Simulation summary

crystal  symmetry  system  functional  remark  result  expt.
TaNbO₅  Cm  biaxial ε∥ = -2.25%, (001) plane  r2SCAN  -  unit-cell edge length a 8.188 Å; b 6.656 Å; unit cell dimension c 5.537 Å; D_calc 4.884 g/cm3; average distance from each atom to its closest neighbor 1.847 Å; shortest Ta–neighbor distance in the first coordination shell 1.820 Å  -
K₂Na₂OCl₂  I4/mmm  -  PBEsol  -  lowest zone-center optical phonon frequency (negative if imaginary) -55.44 cm-1  -
rock-salt lanthanum monoantimonide  -  -  PBE  -  mean atomic volume 35.1 Å3/atom  volume = 34.17 Å³/atom (diffraction)
MgCd₅S₃Se₃  P3m1  under biaxial strain of -1.5% in the (0001) plane, other dimensions fixed  PBE  -  calculated Eg^dir 0.861 eV  -
zirconium titanate  I4̄m2  biaxial ε∥ = +1.6%, (001) plane  PBE  -  lowest zone-center optical phonon frequency (negative if imaginary) -221.1 cm-1; average ε∞ 5.630  -
beta-quartz silicon(IV) oxide  -  -  HSE06@PBE  -  calculated band-gap energy 7.28 eV  SiO2 (phase not stated): band gap = 9.0 eV (300 K)
Fe₁₃Sn₃  Pm3̄m  -  PBEsol  -  mean atomic volume 12.5 Å3/atom  -
TiCoPtAl  Pmmm  -  PBE  -  near-Fermi-level density of states (DOS, window half-width ≈ 0.2 eV) 0.897 states/eV per atom; mean Fermi velocity ⟨vF⟩ 2.576 10⁵ m/s  -
cuprite (red copper oxide)  -  uniaxial [001] strain of -0.75%  PBE+D3(BJ)  without LO-TO splitting  highest phonon wavenumber at q = 0 (without LO–TO splitting) 646 cm-1  unstrained Cu2O (Pn-3m): highest zone-centre phonon = 79 meV (Γ4- (Γ15-) mode)
LiAgSiO₃  Pmm2  -  PBE  -  mean atomic volume 13.1 Å3/atom  -
NaSrLaTeO₆  F4̄3m  -  SevenNet-0 (machine-learned potential)  without LO-TO splitting  highest phonon wavenumber at q = 0 (without LO–TO splitting) 776 cm-1  -
CdHgSe₂  P4̄m2  biaxial ε∥ = +1%, (001) plane  PBE  -  mean atomic volume 30.4 Å3/atom  -
Li₂SrGa₂  I4/mmm  biaxial ε∥ = +2%, (001) plane  PBEsol  -  lowest zone-center optical phonon frequency (negative if imaginary) 69.69 cm-1  -
magnesium metastannate  R3̄  R3̄ ordering, 62% unlike pairs  MACE-MPA-0 (machine-learned potential)  -  formation energy per atom -2.13 eV per atom  -
InGaAsP  Cm  biaxial ε∥ = -2%, (010) plane  PBEsol  -  maximum distance from Ga to its first-shell neighbors 2.489 Å; relative change in the (010) interplanar spacing 1.433 %  -
ScInN₂  P4/mmm  uniaxial [001] strain of +3%  PBEsol  -  elastic strain energy 6.940 meV atom⁻¹; uniaxial tensile stress (negative in compression) 6.159 GPa  -
Ba₂CrSO₆  I4/mmm  -  PBE+U  -  largest on-site spin moment 3.710 μ_B  -
Ga₅AlP₃As₃  Pmm2  -  PET-OMat-S (machine-learned potential)  -  B0 68 GPa  -
Ga₃AlN₂P₂  Cmm2  under biaxial strain of +3.6% in the (001) plane, other dimensions fixed  MACE-MPA-0 (machine-learned potential)  without LO-TO splitting  highest phonon wavenumber at q = 0 (without LO–TO splitting) 418 cm-1  -
WIrO₆  P4/mmm  -  PET-MAD-S 1.6 (machine-learned potential)  -  lowest zone-center optical phonon frequency (negative if imaginary) -112.5 cm-1  -
Er₄Mn₁₃B₄  Cmmm  -  PBE  -  mean atomic volume 14.8 Å3/atom  -
Ta2NbP3  P-62m  -  PET-OMat-S (machine-learned potential)  without LO-TO splitting  highest phonon wavenumber at q = 0 (without LO–TO splitting) 415 cm-1  -
Cd2SSe  Cm  -  r2SCAN  -  calculated band-gap energy 1.20 eV  -
tetragonal BaTiO3  P4mm  -  vdW-DF-cx  -  calculated band-gap energy 1.79 eV  band gap = 3.2 eV (tetragonal)